{"compound": "Cu₂HgSiSe₂S₂", "space_group": "C2, monoclinic", "method": "r²SCAN+rVV10", "ρ [g/cm3]": 5.85, "energy relative to the most stable decomposition products [meV atom⁻¹]": 21, "cohesive energy Ec [eV per atom]": 3.59}
{"compound": "Ba₃IrO₅", "space_group": "Immm, orthorhombic", "method": "r²SCAN", "E_form [eV per atom]": -2.27}
{"compound": "Tl2SnSb2S6", "space_group": "P-3", "method": "r²SCAN+rVV10", "ρ [g/cm3]": 5.42, "energy relative to the most stable decomposition products [meV atom⁻¹]": 19, "cohesive energy Ec [eV per atom]": 3.33}
{"compound": "Nb3VO8", "space_group": "Cm", "method": "HSE06", "E_form [eV per atom]": -2.68}
{"compound": "BaFeO₃", "space_group": "P4/mbm, tetragonal", "method": "r²SCAN", "magnetic moment per atom [μ_B/atom]": 0.80, "experiment": "BaFeO3 (cubic perovskite, Pm-3m): saturation moment per atom = 0.7 μB (powder, in a saturating field, magnetisation)"}
{"compound": "ZnTe", "method": "HSE06", "computed Eg^dir [eV]": 2.24, "computed SOC-corrected band gap [eV]": 1.93, "experiment": "band gap = 2.28 eV (zincblende, 300 K), band gap = 2.26 eV (298 K)"}
{"compound": "AgPSe3", "space_group": "C2/m", "method": "r²SCAN", "ρ [g/cm3]": 5.09, "energy relative to the most stable decomposition products [meV atom⁻¹]": 19, "cohesive energy Ec [eV per atom]": 2.88}
{"compound": "Li3FeCr2O6", "space_group": "C2/m", "method": "r²SCAN+U", "K0 [GPa]": 136}
{"compound": "Ca₆HfSe₈", "space_group": "Fm3̄m, cubic", "method": "r²SCAN+rVV10", "magnetic moment per atom [μ_B/atom]": 0.00}
{"compound": "Li₂PtIn₈(1 0 2) slab", "space_group": "P4/mmm, tetragonal", "method": "r²SCAN", "γ_surf [J m⁻²]": 0.55}
{"compound": "CuAsS(0 0 1) slab", "space_group": "Pbcn, orthorhombic", "method": "r²SCAN", "γ_surf [J m⁻²]": 0.43}
{"compound": "half-Heusler LiZnP", "method": "the RPA on the volume (on r²SCAN's orbitals)", "equilibrium volume V0 within the random phase approximation (RPA) [Å³ per atom]": 15.62, "experiment": "volume = 16.08 Å³/atom (diffraction)"}
{"compound": "HfV2O6", "space_group": "C2/m", "method": "r²SCAN+U", "site magnetic moment (max.) [μ_B]": 0.73, "μ0M [T]": 0.00, "energetic preference for ferromagnetism over the lowest-lying alternative ordering [meV per magnetic atom]": -0.7}
{"compound": "Cd4MnTe5", "space_group": "I-4m2", "method": "r²SCAN+rVV10", "ρ [g/cm3]": 5.61, "energy relative to the most stable decomposition products [meV atom⁻¹]": 6, "cohesive energy Ec [eV per atom]": 2.65}
{"compound": "Nb₄GaC₂(202̄1) slab", "space_group": "P6₃/mmc, hexagonal", "method": "r²SCAN", "vacuum work function [eV]": 3.80}
{"compound": "V₈Co", "space_group": "R3̄, rhombohedral", "method": "r²SCAN", "remark": "the magnetic order is undecided", "site magnetic moment (max.) [μ_B]": 0.47, "μ0M [T]": 0.07, "absolute value of the spin polarization at EF [%]": 15}